DFT results

barium zinc fluoride in No. 166; GGA-PBEsol; volume per atom 15 A^3/atom; vs experimental value: BaZnF4 (Cmc21): volume = 14.83 Å³/atom (150 K, diffraction)
Sm4Cr3P6 (samarium chromium phosphide) in No. 166; GGA-PBE; volume per atom 23 A^3/atom